PET-MAD-S 1.6 (machine-learned potential) predicts that Mg3Cd3Sb4 (P-42m) (at 6 GPa) has a volume of 27 Å³ per atom.
GGA-PBE predicts that La2KRbTe4 (C2/m) (uniaxial strain ε = +0.5% along [001]) has a volume of 41 Å³ per atom.
MACE-MPA-0 (machine-learned potential) predicts that NbTiSr2O6 (I4/m) (uniaxial strain ε = +2% along [100]) has a volume of 13 Å³ per atom.
r²SCAN gives rock-salt HfC (uniaxial strain ε = -3% along [001]) a volume of 12 Å³ per atom.
SevenNet-l3i5 (machine-learned potential) gives PbSnGe2 (R3m) a volume of 31 Å³ per atom.
MACE-MPA-0+D3(BJ) (machine-learned potential) predicts that ZrSiO4 (I-4m2) has a volume of 12 Å³ per atom. As measured, ZrSiO4 (I41/amd) has a volume of 10.99 Å³/atom (diffraction).
PBE+D3(BJ) gives Ga2Na2Se3Te (P3m1) a volume of 25 Å³ per atom.
PBE+U predicts that FeMnCO4 (Pnma) has a volume of 12 Å³ per atom.
SevenNet-l3i5 (machine-learned potential) predicts that Mg6SSe5 (R3) has a volume of 26 Å³ per atom.
GGA-PBE gives Al2GaInP4 (Pm) a volume of 22 Å³ per atom.
PET-MAD-S 1.6 (machine-learned potential) gives Mo3NbTa (Cm) (uniaxial strain ε = +1% along [010]) a volume of 17 Å³ per atom.
MACE-MPA-0+D3(BJ) (machine-learned potential) predicts that AlIn2Sc3N6 (C2/m) (biaxially strained by -1.6% in the (001) plane) has a volume of 11 Å³ per atom.